Computed values

With PET-OMAD-S (machine-learned potential), we obtain for In4GaSc3N8 [P3m1] (remark: without LO-TO splitting) a highest Γ-point phonon frequency of 642 cm^-1.
With DFT-PBE, we obtain for In2PAs [R3m] (remark: without LO-TO splitting) a highest Γ-point phonon frequency of 288 cm^-1.
Calculations on delta-WC (sheared by +1.2% between the [1-100] and [11-20] axes) with SevenNet-0 (machine-learned potential) (remark: without LO-TO splitting) yield a highest Γ-point phonon frequency of 468 cm^-1.
Calculations on Na2Ag2SeTe [P4mm] with r2SCAN+D3(BJ) (remark: without LO-TO splitting) yield a highest Γ-point phonon frequency of 178 cm^-1.
With Stillinger-Weber (force field), we obtain for Zn2SeS [P-4m2] (remark: without LO-TO splitting) a highest Γ-point phonon frequency of 441 cm^-1.
Calculations on SnO2 [P4_2/mnm] (keeping the RuO2 lattice) with DFT (r2SCAN) (remark: without LO-TO splitting) yield a highest Γ-point phonon frequency of 970 cm^-1. In experiments on unstrained SnO2 (rutile, P42/mnm), the highest zone-centre phonon is 782 cm⁻¹ (single crystal, B2g).
With PET-OMat-S (machine-learned potential), we obtain for FePtPdNi [Pmmm] (remark: without LO-TO splitting) a highest Γ-point phonon frequency of 224 cm^-1.
Calculations on SbB3N4 [Pmm2] with GFN1-xTB (tight binding) (remark: without LO-TO splitting) yield a highest Γ-point phonon frequency of 1606 cm^-1.
With PET-MAD-S 1.6 (machine-learned potential), we obtain for BiSc2F9 [Cmmm] (remark: without LO-TO splitting) a highest Γ-point phonon frequency of 596 cm^-1.
With PET-OMat-S (machine-learned potential), we obtain for Fe2PtPdNi4 [Pmmm] (remark: without LO-TO splitting) a highest Γ-point phonon frequency of 245 cm^-1.
Calculations on ceria (CeO2) [Fm-3m] with DFT (r2SCAN) (remark: without LO-TO splitting) yield a highest Γ-point phonon frequency of 435 cm^-1. In experiments on it, the highest zone-centre phonon is 465 cm⁻¹ (fluorite).
With DFT (r2SCAN), we obtain for In2AlAs2Sb [P3m1] (ε_biax = -0.8% in the (0001) plane) (remark: without LO-TO splitting) a highest Γ-point phonon frequency of 351 cm^-1.
Calculations on Sn3Ge3As8 [R3] with DFT-PBE (remark: without LO-TO splitting) yield a highest Γ-point phonon frequency of 243 cm^-1.
With MACE-MPA-0 (machine-learned potential), we obtain for Sc2InP3 [P-6m2] (remark: without LO-TO splitting) a highest Γ-point phonon frequency of 306 cm^-1.
Calculations on GaAlP2 [P3m1] (at 1 GPa) with PW91 (remark: without LO-TO splitting) yield a highest Γ-point phonon frequency of 431 cm^-1.
Calculations on NiSe [P4_2/mmc] (-3% uniaxial strain parallel to [001]) with PET-OMat-S (machine-learned potential) (remark: without LO-TO splitting) yield a highest Γ-point phonon frequency of 310 cm^-1.
With DFT-PBE, we obtain for Ga3AlP2Bi2 [Amm2] (remark: without LO-TO splitting) a highest Γ-point phonon frequency of 365 cm^-1.
Calculations on BiVAl2O6 [R3] with PET-OMat-S (machine-learned potential) (remark: without LO-TO splitting) yield a highest Γ-point phonon frequency of 681 cm^-1.
With PET-OMAD-S (machine-learned potential), we obtain for a two-dimensional (2D) nanosheet of MoSSe (+1% in-plane biaxial strain) (remark: without LO-TO splitting) a highest Γ-point phonon frequency of 427 cm^-1.
With MACE-MPA-0 (machine-learned potential), we obtain for FeSi-type RuSi [P213] (remark: without LO-TO splitting) a highest Γ-point phonon frequency of 418 cm^-1.
Calculations on CoAu2InBi [P3m1] with SevenNet-l3i5 (machine-learned potential) (remark: without LO-TO splitting) yield a highest Γ-point phonon frequency of 197 cm^-1.
Calculations on wurtzite InAs [P6_3mc] (ε_biax = -4.5% in the (0001) plane) with DFT-PBE (remark: without LO-TO splitting) yield a highest Γ-point phonon frequency of 219 cm^-1. In the lab, InAs (P63mc) shows a highest zone-centre phonon of 217.2 cm⁻¹ (nanostructure, 78 K, Raman scattering).
With DFT (LDA), we obtain for cubic WO3 (-1.6% uniaxial strain parallel to [001]) (remark: doubtful; without LO-TO splitting) a highest Γ-point phonon frequency of 677 cm^-1.
With EAM (force field), we obtain for TiWAl4 [F222] (remark: without LO-TO splitting) a highest Γ-point phonon frequency of 309 cm^-1.
With PBE+rVV10L, we obtain for δ-HfN (ε_biax = +2.25% in the (001) plane) (remark: without LO-TO splitting) a highest Γ-point phonon frequency of 514 cm^-1.
Calculations on Pb6SiO8 [P6_3mc] with MACE-MPA-0 (machine-learned potential) (remark: without LO-TO splitting) yield a highest Γ-point phonon frequency of 815 cm^-1.
Calculations on Ta3Nb3Br16 [Cm] with SevenNet-l3i5+D3(BJ) (machine-learned potential) (remark: without LO-TO splitting) yield a highest Γ-point phonon frequency of 280 cm^-1.
With EAM (force field), we obtain for TiAl2 [Cmmm] (+2% uniaxial strain parallel to [010]) (remark: without LO-TO splitting) a highest Γ-point phonon frequency of 398 cm^-1.
Calculations on Bi3TaO7 [P-1] with SevenNet-0+D3(BJ) (machine-learned potential) (remark: without LO-TO splitting) yield a highest Γ-point phonon frequency of 803 cm^-1.
With PET-OMat-S+D3(BJ) (machine-learned potential), we obtain for MoSeTe [R3m] (ε_biax = -2.4% in the (0001) plane) (remark: without LO-TO splitting) a highest Γ-point phonon frequency of 325 cm^-1.
Calculations on AlTaO4 [P-4m2] with SevenNet-0 (machine-learned potential) (remark: without LO-TO splitting) yield a highest Γ-point phonon frequency of 732 cm^-1.
Calculations on Hf3S4Se2 [P-3m1] with rev-vdW-DF2 (remark: without LO-TO splitting) yield a highest Γ-point phonon frequency of 323 cm^-1.